Computed values

* ScIn₂GaO₆ [R3], biaxial ε∥ = -2.4%, (0001) plane: AM05 calculated smallest valence-to-conduction band gap at the same k-point 2.398 eV
* Ga7AlAs6Sb2 [Pm]: GGA-PBEsol calculated energy gap 0.00 eV
* Ti₂N₂O [Cmc2₁], +0.5% uniaxial deformation along [100]: PET-OMAD-S (machine-learned potential) V/N 16.2 Å^3/atom
* Be₂GaN₂Cl [P6̄m2]: GGA-PBE V/N 10.1 Å^3/atom
* NiO [Fm-3m], +0.75% biaxial strain in the (001) plane: TPSS (remark: not the ground state) DOS near EF (about ±0.2 eV) 0.253 states/eV per atom, average Fermi velocity 2.455 10⁵ m/s, spin polarization near the Fermi level 17.45 %, maximum spin magnetic moment on a single atom 1.608 μ_B; vs experimental value: unstrained NiO (Fm-3m): ordered moment 2 μB (for Ni, bulk)
* HgInO2 [P63/mmc]: r²SCAN (remark: doubtful: it includes the strain energy of another functional's geometry) heat of formation -1.13 eV per atom
* In₂Ga₆Te₃Se₅ [P3m1], [11̄00], [0001] shear strain component = +1.2%: r2SCAN+D3(BJ) average nearest-neighbor distance ⟨dNN⟩ 2.531 Å, shortest In–neighbor distance in the first coordination shell 2.625 Å, maximum first-shell In–neighbour separation r_max 2.781 Å
* ScInGa₂O₆ [R3]: GGA-PBEsol heat of formation -2.27 eV per atom
* TiCr2Ge6 [C222], -4.5% biaxial strain in the (001) plane, other dimensions held: GGA-PBE net spin moment 0.21 μ_B/atom
* LuNbP2I2 [Pm], +1.5% biaxial strain in the (100) plane: PBE+D3(BJ) E_strain 3.322 meV atom⁻¹, average in-plane stress (tensile positive) 1.398 GPa
* V6Pd16Ge7 [I-42m]: GGA-PBE maximum spin magnetic moment on a single atom 1.540 μ_B
* R-niobia, +1.5% uniaxial deformation along [010]: SevenNet-l3i5 (machine-learned potential) V/N 14.8 Å^3/atom; vs experimental value: unstrained Nb2O5 (C2/m): volume 14.64 Å³/atom (diffraction)
* rock-salt InP [Fm-3m]: GFN1-xTB (tight binding) incompressibility 100 GPa; vs experimental value: bulk modulus 130 GPa (NaCl, high-pressure phase, extrapolated to zero pressure, ADXD)
* NaLiClBr [R3m]: LDA calculated energy gap 4.53 eV
* SnSi₇ [R3m], biaxial ε∥ = +2%, (0001) plane: LAK calculated smallest valence-to-conduction band gap at the same k-point 0.762 eV
* Na₂Au₂TeSe [P4mm], pressure: 0.5 GPa: GGA-PBEsol relative volume variation -1.285 %
* KY₂CuS₄ [Cmcm], biaxial ε∥ = -1%, (001) plane: HSE06 calculated energy gap 1.80 eV
* Sr₂RuSnO₆ [I4/m], +1.6% uniaxial deformation along [001]: GGA-PBE length of lattice vector a 5.645 Å, unit-cell parameter c 8.326 Å, mass density 6.146 g/cm3, average nearest-neighbor distance ⟨dNN⟩ 2.140 Å, shortest Ru–neighbor distance in the first coordination shell 2.018 Å, maximum first-shell Ru–neighbour separation r_max 2.027 Å
* I₂O₅ (iodine(V) oxide) [P2₁/c], biaxial ε∥ = -1.5%, (010) plane: MACE-MPA-0 (machine-learned potential) E_strain 1.179 meV atom⁻¹, average in-plane stress (tensile positive) -0.770 GPa
* CaHfAu₈Sb₄ [C2/m]: PET-OMAD-S (machine-learned potential) (remark: without LO-TO splitting) maximum zone-center phonon frequency (no LO-TO splitting) 190 cm-1
* WS2 [P63/mmc]: GFN1-xTB (tight binding) C33 81.89 GPa, C44 12.41 GPa, Poisson's ratio (Voigt–Reuss–Hill average) 0.256
* Ga₄PAs₂Sb [Pm]: PET-OMat-S (machine-learned potential) polycrystalline shear modulus in the Voigt-Reuss-Hill approximation 36.93 GPa, Young's modulus E in the Hill approximation 91.26 GPa, Poisson's ratio (Voigt–Reuss–Hill average) 0.236, calculated Vickers hardness (empirical relation) 5.576 GPa, longitudinal wave velocity of the polycrystalline aggregate 4.662 km s⁻¹, polycrystalline transverse sound velocity 2.742 km s⁻¹
* Al₄PAs₂Sb [R3m], -0.5% uniaxial deformation along [0001]: GGA-PBEsol calculated smallest valence-to-conduction band gap at the same k-point 0.747 eV
* trigonal tellurium, biaxial ε∥ = -2.25%, (0001) plane: rVV10 E_strain 4.278 meV atom⁻¹, average in-plane stress (tensile positive) -0.913 GPa
* SnSi₃C₂Ge₂ [Cm]: PET-OMAD-S (machine-learned potential) (remark: without LO-TO splitting) maximum zone-center phonon frequency (no LO-TO splitting) 862 cm-1
* AuMnAs [P4/nmm], with the lattice vectors of CuMnAs: GGA-PBE maximum spin magnetic moment on a single atom 3.090 μ_B
* BAlP2 [P3m1]: GW (G₀W₀@PBE) calculated smallest valence-to-conduction band gap at the same k-point 2.062 eV
* VMoSSeTe₂ [P3m1]: PBE+D3(BJ) V/N 20.9 Å^3/atom
* VTiSi2 [P21/m]: MACE-MPA-0 (machine-learned potential) (remark: without LO-TO splitting) maximum zone-center phonon frequency (no LO-TO splitting) 437 cm-1
* In₃Ga₂As₂Sb₃ [Cm], -0.75% uniaxial deformation along [100]: SevenNet-l3i5 (machine-learned potential) V/N 30.9 Å^3/atom
* Na4PNCl2 [P3m1]: GGA-PBE V/N 21.5 Å^3/atom
* Y₆ScInN₈ [C2/m], biaxial ε∥ = +1%, (001) plane: GGA-PBEsol maximum first-shell Sc–neighbour separation r_max 2.336 Å, relative change in the (001) interplanar spacing -0.563 %